Crystal  Symmetry  System  Functional  Calculated band-gap energy [eV]  observed
TaHfC2  P4/mmm  on the lattice of TaNbC2  WC  0.00  -
B2NP  I-42d  +0.5% biaxial strain in the (110) plane  HSE06@PBE  3.33  -
iridium  -  +3.6% uniaxial strain along [001], other dimensions held  DFT (r2SCAN)  0.00  unstrained Ir (Fm-3m): band gap 0 eV (a metal, no gap)
aluminum antimonide  -  +3% uniaxial strain along [001]  DFT (PBEsol)  1.01  unstrained AlSb (F-43m): band gap 1.63 eV (300 K, bulk)
fluorite calcium fluoride  -  -3% biaxial strain in the (001) plane  DFT (PBE)  7.21  unstrained CaF2 (Fm-3m): band gap 12.5 eV
potassium magnesium fluoride fluoroperovskite  -  on the lattice of RbMgF3  GW (G₀W₀@PBEsol)  11.01  -
trigonal ordered In0.5Sc0.5N  P3m1, #156  -  PBE0  3.18  -
cubic lithium oxide  Fm-3m, #225  at 9 GPa  GW (G₀W₀@LDA)  7.96  Li2O (Fm-3m) at ambient pressure: band gap 8.0 eV